Calculated properties

MACE-MPA-0 (machine-learned potential) run on Nb5Zn (P4/mmm) finished: average volume per atom = 17.6 Å3/atom
r²SCAN run on Ta3Sn (Pm-3n), uniaxial strain ∥ [111]: +3% finished: lattice constant a = 5.311 Å, ρ_calc = 14.69 g/cm³, average nearest-neighbor distance = 2.735 Å, minimum first-shell distance around Sn = 2.968 Å, distance from Sn to its farthest first-shell neighbor = 2.970 Å, average transverse strain = -1.192 %; vs experimental value: unstrained Ta3Sn (Pm-3n): a = 5.278 Å (X-ray diffraction)
HSE run on Ti6TaAl5 (Cmmm) finished: average volume per atom = 16.2 Å3/atom
r²SCAN run on Ga5C3N (P63mc), with the lattice vectors of Al5C3N finished: modulus of rigidity (Hill average) = 118.0 GPa, polycrystalline Young's modulus (Hill) = 300.9 GPa, C11 = 394.9 GPa, C12 = 166.0 GPa, C13 = 112.1 GPa